Simulation summary

When hexagonal ordered Hf0.5Zr0.5N (P6_3/mmc, no. 194) is calculated with GGA-PBEsol, the volume is 12 Å³/atom.

We ran GGA-PBEsol on monoclinic HfZrGe2O8 (Cm, no. 8) and found that its volume is 12 Å³/atom.

When hexagonal HfZnIn (P6_3/mmc, no. 194) is calculated with r²SCAN, the resistivity times mean free path, ρλ (along c) is 10.78 10⁻¹⁶ Ω m².

We ran r²SCAN on monoclinic Si6C4SnGe (Cm, no. 8) and found that its volume is 15 Å³/atom.

We ran r²SCAN on cubic MoTi (Pm-3m, no. 221) and found that its density is 7.621 g/cm³, its mean distance to the nearest neighbour is 2.730 Å, its lattice constant a is 3.153 Å and its mean distance from the Ti site to its 8 nearest neighbours is 2.730 Å.

We ran GGA-PBEsol on TeSeO6 (R-3) (-1.2% uniaxial strain along [0001]) (remark: without LO-TO splitting) and found that its highest zone-center phonon frequency is 743 cm-1.

We ran HSE on orthorhombic InNbO4 (Pnc2, no. 30) (+2.4% biaxial strain in the (001) plane, other dimensions held) and found that its calculated smallest direct gap is 4.671 eV.

When trigonal Ti6O (P-31m, no. 162) (+1% uniaxial strain along [11-20]) is calculated with GFN1-xTB (tight binding), the volume is 16 Å³/atom. Experiment gives unstrained Ti6O (P-31m) a volume of 15.43 Å³/atom (diffraction).

We ran GGA-PBEsol on monoclinic Ga2Al2As3Sb (C2, no. 5) (-3% biaxial strain in the (001) plane) and found that its volume is 23 Å³/atom.

We ran GGA-PBEsol on monoclinic Al2InGa2As5 (Cm, no. 8) and found that its volume is 24 Å³/atom.

We ran HSE on orthorhombic BeCd3Te4 (Amm2, no. 38) and found that its calculated band gap is 1.8 eV.

When tetragonal ordered Ta2Ge0.5Si0.5 (I422, no. 97) is calculated with PET-OMat-S (machine-learned potential), the bulk modulus is 208 GPa.

We ran SevenNet-0 (machine-learned potential) on monoclinic Cu2Ga2SO3 (Cm, no. 8) (on the lattice of Cu2In2SO3) and found that its lowest optical phonon at the zone centre (negative if imaginary) is -60.11 cm⁻¹.

When tetragonal NiAl4Si (P4/mmm, no. 123) is calculated with LDA, the volume is 16 Å³/atom.

When hexagonal Lu4C2SSe (P-6m2, no. 187) is calculated with r²SCAN, the volume is 18 Å³/atom.

We ran HSE on rhombohedral Sn5SSe3Te (R3m, no. 160) (-1.5% uniaxial strain along [0001]) and found that its volume is 28 Å³/atom.